Simulation summary

- Ba2SnPbO6 (C2/m), -1% uniaxial strain along [100]: TPSS calculated Eg^dir 0.603 eV
- CuHgGaTe3 (Cm): B3PW91 calculated Eg^dir 0.751 eV
- In2Al2AsSb3 (Pmm2), on the lattice of In2Ga2AsSb3: evGW0@r2SCAN calculated Eg^dir 1.142 eV
- Fr2Li3Cl5 (C2/m): r2SCAN calculated Eg^dir 5.490 eV
- RbLiCl2 (P4/nmm): DD-r2SCANH+SOC calculated Eg^dir 8.736 eV
- CdSiF6 (R-3): HSE03 calculated Eg^dir 7.319 eV, reciprocal of the direction-averaged inverse hole effective mass 3.264 m_e, isotropic shear modulus μ (Hill approximation) 20.54 GPa, Hill-averaged Young's modulus 45.23 GPa, C11 41.65 GPa, C12 -8.77 GPa
- B2PBi (R3m): HSE06 calculated Eg^dir 1.267 eV
- zircon-type LuVO4 (I41/amd), +2.4% uniaxial strain along [001], other dimensions held: vdW-DF-cx calculated Eg^dir 2.858 eV [expt.: unstrained LuVO4 (I41/amd): band gap 3.8 eV (single crystal)]
- Li3PTeSe3 (Cm), +0.75% biaxial strain in the (100) plane: r2SCAN calculated Eg^dir 1.990 eV
- PoTeSe4 (P2/m): B3PW91 calculated Eg^dir 0.994 eV
- Zr4Fe2Pd2Bi3Sb (C2), on the lattice of Zr4Fe2Ni2Bi3Sb: M05-2X calculated Eg^dir 3.407 eV
- GeSi3 (P3m1), at 2 GPa: HSE06 calculated Eg^dir 1.451 eV
- ZrIrSb (F-43m), on the lattice of ZrIrBi: rSCAN calculated Eg^dir 1.583 eV [expt.: unstrained ZrIrSb (F-43m): smallest direct gap 1.9 eV (powder, diffuse reflectance)]
- Ga3B4P7 (I-4m2): HSE06 calculated Eg^dir 1.108 eV
- AgMn2InTe4 (I-42m), +1.5% biaxial strain in the (001) plane: DD-RSH-CAM calculated Eg^dir 2.071 eV, largest local spin magnetic moment μ_spin 4.732 μB
- SrLiAs (P-6m2): HISS+SOC calculated Eg^dir 1.774 eV, reciprocal of the direction-averaged inverse hole effective mass 0.478 m_e, isotropic shear modulus μ (Hill approximation) 30.27 GPa, Hill-averaged Young's modulus 73.17 GPa, C11 99.72 GPa, C12 24.02 GPa
- Ga2AlP2As (Imm2): r2SCAN calculated Eg^dir 2.156 eV
- Pb3SnSTe3 (R3m), +1% uniaxial strain along [0001]: AM05 calculated Eg^dir 0.424 eV
- sodium auride (Fm-3m): ωB97X calculated Eg^dir 5.476 eV
- ScInAl2N4 (R-3m): HSE06 calculated Eg^dir 3.617 eV
- NaBaAs (P4/nmm): HSE06 calculated Eg^dir 1.205 eV
- Cu2InAlSe4 (I-4), +1.5% biaxial strain in the (001) plane: DD-PBE0 calculated Eg^dir 1.124 eV
- Zn2SeCl2 (P-3m1), on the lattice of Zn2SCl2: M06-SX calculated Eg^dir 2.763 eV
- MgZrO3 (R-3c): DD-r2SCANH calculated Eg^dir 6.722 eV